Calculated properties

According to PET-MAD-S 1.6 (machine-learned potential), Cu₂Ge₃Se₅ (R-3m) has a lowest optical phonon at the zone centre (negative if imaginary) of -87.39 cm⁻¹.
According to MACE-MPA-0 (machine-learned potential), PdCoO₂ delafossite has a volume of 11.0 Å³/atom.
At the r2SCAN+rVV10 level, Ta₆MoW₄Rh (Imm2) (remark: doubtful: it includes the strain energy of another functional's geometry) shows an energy of formation of -0.20 eV/atom.
At the AM05 level, Sc₂Sb₄O₈BrCl (I4/mmm) shows an energy of formation of -2.04 eV/atom.
According to WC, SiO₂ (Cc) (+3% shear strain between [010] and [001]) has a mean electron mass of 1.53 m_e. As measured, SiO2 (amorphous) has an electron mass of 0.5 m_e (film, tunnelling effective mass, thermally grown thin oxide, Fowler-Nordheim tunnelling).
According to HSE06, NbMo₄PtAl₂ (Pm) has a density of states within about 0.2 eV of the Fermi level of 0.468 states/eV per atom.
According to HSE12, Li2NiBr5 (Cm) (-0.8% biaxial strain in the (010) plane) has a calculated band gap of 1.11 eV.
According to PBEsol, Mn2GeSe4 (I-42m) has a lowest optical phonon at the zone centre (negative if imaginary) of 46.84 cm⁻¹.
According to MACE-MPA-0 (machine-learned potential), Sr₂HfNiO₆ (Fm-3m) has a volume of 12.4 Å³/atom.
At the PBEsol level, V2GaSi (P63/mmc) shows an elastic constant C33 of 191.5 GPa, an elastic constant C44 of 133.4 GPa, a Poisson's ratio (Hill average) of 0.325, a longitudinal speed of sound in a polycrystal of 6.080 km/s, a transverse speed of sound in a polycrystal of 3.095 km/s and an elastic Debye temperature of 421.7 K.
According to MACE-MPA-0 (machine-learned potential), V₂GaS₄ (Fd-3m) (remark: not the ground state) has an energy of formation of -0.82 eV/atom.
According to PBEsol, BaEr2CoO5 (Immm) has a density of states within about 0.2 eV of the Fermi level of 1.163 states/eV per atom, a spin polarisation near the Fermi level of -93.21 % and a largest spin moment on one atom of 2.754 μB.
According to r2SCAN, Au₃Hg₂In₃Se₈ (P-4) has an energy of formation of -0.35 eV/atom.
According to PBEsol, PdPt₄ (C2/m) (+0.5% uniaxial strain along [010]) has a volume of 14.9 Å³/atom.
At the PBEsol level, WMo4Si3 (I4/mcm) shows a density of states within about 0.4 eV of the Fermi level of 0.655 states/eV per atom.
At the r2SCAN level, TlVF₆ (R-3) shows an elastic Debye temperature of 136.7 K.
According to PBEsol, Na₃Ba₃Sb₂Bi (P-62m) (+1.2% shear strain between [11-20] and [0001]) has a calculated band gap of 0.67 eV.
At the HSE06 level, Ta₃Sb₄ (I4/mmm) shows a density of states within about 0.2 eV of the Fermi level of 0.347 states/eV per atom.
According to HSE12, Na₄K₂I₅Cl (C2/m) (on the lattice of Na4Ag2I5Cl) has a calculated band gap of 5.05 eV.
According to PBEsol, chalcopyrite CuInS2 (I-42d) has a volume of 20.8 Å³/atom. In the lab, CuInS2 (I-42d) shows a volume of 21.04 Å³/atom (diffraction).
At the LDA level, Mn₃Ge (P6₃/mmc) shows a volume of 11.0 Å³/atom.
According to MS1, Cr₆AlP (Pm-3) has a density of states within about 0.2 eV of the Fermi level of 0.630 states/eV per atom.
At the HSE06 level, Ga2Sc3N5 (C2/m) (+3% biaxial strain in the (010) plane, other dimensions held) shows a calculated band gap of 2.25 eV.
At the LDA+U level, HfTiN₂O (I4mm) (remark: doubtful) shows a hole mass (harmonic mean over directions) of 0.547 m_e.
At the PBEsol level, CaSr₃Pd (I4mm) shows a volume of 41.5 Å³/atom.
At the HSE06 level, cubic SrSnO3 (Pm-3m) (-1.5% biaxial strain in the (111) plane) (remark: doubtful) shows a hole mass (harmonic mean over directions) of 0.995 m_e.
According to PBEsol, ZrNbMo₂Cr₄C₄ (I4mm) (at 5 GPa) has a calculated band gap of 0.00 eV.
According to MACE-MPA-0 (machine-learned potential), SrEuGa8 (C2/m) has a lowest optical phonon at the zone centre (negative if imaginary) of 27.06 cm⁻¹.
At the PET-OMAD-S (machine-learned potential) level, NbWSi2C4 (P3m1) shows a shear modulus (Hill average) of 38.01 GPa, a Young's modulus (Hill average) of 107.6 GPa, an elastic constant C11 of 332.4 GPa, an elastic constant C12 of 125.3 GPa, an elastic constant C13 of 148.4 GPa and an elastic constant C33 of 425.5 GPa.
At the PET-OMat-S (machine-learned potential) level, Mg4MnSTe4 (I-4) shows an energy of formation of -0.83 eV/atom.
At the AM05 level, ordered In₀.₅Al₀.₅Sb (Cm) (on the lattice of GaAlSb2) (remark: doubtful: it relaxed to a cell whose proportions differ from the given one's by over 8%) shows a density of states within about 0.2 eV of the Fermi level of 0.352 states/eV per atom and a mean Fermi velocity of 10.21 10⁵ m/s.
At the r2SCAN level, Nb₆Cr₂Sn (Imm2) shows a reflectance at 589 nm of 60.63 %, a refractive index at 589 nm of 3.561, an extinction coefficient at 589 nm of 3.921, a refractive index at 193 nm of 1.156 and an extinction coefficient at 193 nm of 2.843.